{"compound": "LiMgCd2BeInS6", "space_group": "P2/m", "method": "r2SCAN+rVV10", "bulk modulus [GPa]": 41}
{"compound": "NaLiAc2O2Te2", "space_group": "Pccm", "method": "r2SCAN+rVV10", "bulk modulus [GPa]": 53}
{"compound": "BaCu2O4", "space_group": "Pnma", "method": "GGA-PBEsol", "volume [Å³/atom]": 15.4}
{"compound": "Li3Ni2Ga3", "space_group": "R-3m", "method": "r²SCAN", "shear modulus [GPa]": 48.2, "Young's modulus [GPa]": 120}
{"compound": "KTa4BTe4", "space_group": "Ima2", "method": "r²SCAN", "density [g/cm³]": 7.88, "energy above competing phases [meV/atom]": -42, "cohesive energy [eV/atom]": 5.48, "states at Fermi level [per eV per atom]": 0.41}
{"compound": "Ag4BeAl2Si3O12", "space_group": "P-42c", "method": "G0W0 with the Bethe-Salpeter equation (from r2SCAN)", "computed optical gap by G0W0 and the Bethe-Salpeter equation [eV]": 3.75, "energy of the lowest direct exciton by G0W0 and the Bethe-Salpeter equation [eV]": 3.75, "computed binding energy of the exciton that the optical gap counts [eV]": 1.18}
{"compound": "ordered In0.25Ga1.75O3", "space_group": "P-1", "method": "r2SCANh", "computed band gap with spin-orbit coupling [eV]": 3.78, "density [g/cm³]": 6.09, "energy above competing phases [meV/atom]": 7}
{"compound": "Be2SnSiAs4", "space_group": "I-4", "method": "r²SCAN", "electronic permittivity by r2SCAN": 10.59}
{"compound": "HfZrPd", "space_group": "P4/nmm", "method": "GGA-PBEsol", "formation energy [eV/atom]": -0.45}
{"compound": "NaCuCdGeS4", "space_group": "I-4", "method": "HSE06+D3", "formation energy [eV/atom]": -0.71}
{"compound": "Eu3GaO", "space_group": "I4/mcm", "system": "(211) slab", "method": "r²SCAN", "surface energy [J/m2]": 0.79}
{"compound": "HfV2MoO10", "space_group": "Pc", "method": "r2SCAN+rVV10", "formation energy [eV/atom]": -2.66}
{"compound": "Mn2FeGa3", "space_group": "P4/mmm", "method": "r²SCAN", "largest atomic moment [μB]": 3.38, "magnetisation [T]": 0.00, "size of the spin polarisation at Fermi level [%]": 0.00, "lead of parallel spins over the best other order [meV per magnetic atom]": -68}
{"compound": "KHf2BTe2", "space_group": "P-3m1", "method": "r²SCAN", "shear modulus [GPa]": 40, "Young's modulus [GPa]": 100}
{"compound": "WSi2N4", "space_group": "P6_3/mmc", "method": "r2SCAN+rVV10", "volume [Å³/atom]": 10.2}
{"compound": "NaCuCdSiSe4", "space_group": "I-4", "method": "r2SCAN+rVV10", "formation energy [eV/atom]": -0.68}
{"compound": "Sc5SiN5", "space_group": "P4/mmm", "method": "r²SCAN", "density [g/cm³]": 4.21, "energy above competing phases [meV/atom]": 114, "cohesive energy [eV/atom]": 6.30, "states at Fermi level [per eV per atom]": 0.14}
{"compound": "Sc2Nb2AlC2Cl", "space_group": "R-3m", "method": "r²SCAN", "net magnetic moment [μB/atom]": 0.00}
{"compound": "CeZr6Sn16TcO48", "space_group": "P3", "method": "r²SCAN", "remark": "the magnetic order is undecided", "largest atomic moment [μB]": 1.73, "magnetisation [T]": 0.04, "lead of parallel spins over the best other order [meV per magnetic atom]": 0.0}
{"compound": "Al4Mo2O9", "space_group": "P-3c1", "method": "HSE", "formation energy [eV/atom]": -2.66}
{"compound": "Ca10(O2)(PO4)6", "space_group": "P-3", "method": "r²SCAN", "volume [Å³/atom]": 12.3}
{"compound": "LaFe3Pt2", "space_group": "P6/mmm", "method": "r²SCAN", "density [g/cm³]": 11.09, "energy above competing phases [meV/atom]": 184, "cohesive energy [eV/atom]": 5.29, "states at Fermi level [per eV per atom]": 0.92}
{"compound": "rock-salt strontia", "method": "r²SCAN", "formation energy [eV/atom]": -2.98, "experiment": "formation enthalpy = -592 kJ/mol, or -3.068 eV/atom (298 K, Kubaschewski thermochemical tables)"}
{"compound": "NdB6 (neodymium hexaboride)", "space_group": "Pm-3m", "system": "temperature: 1600", "method": "PET-OMat, by classical dynamics at 300 K", "linear thermal expansion at 300 K in dynamics under a universal potential [10⁻⁶/K]": 10.3}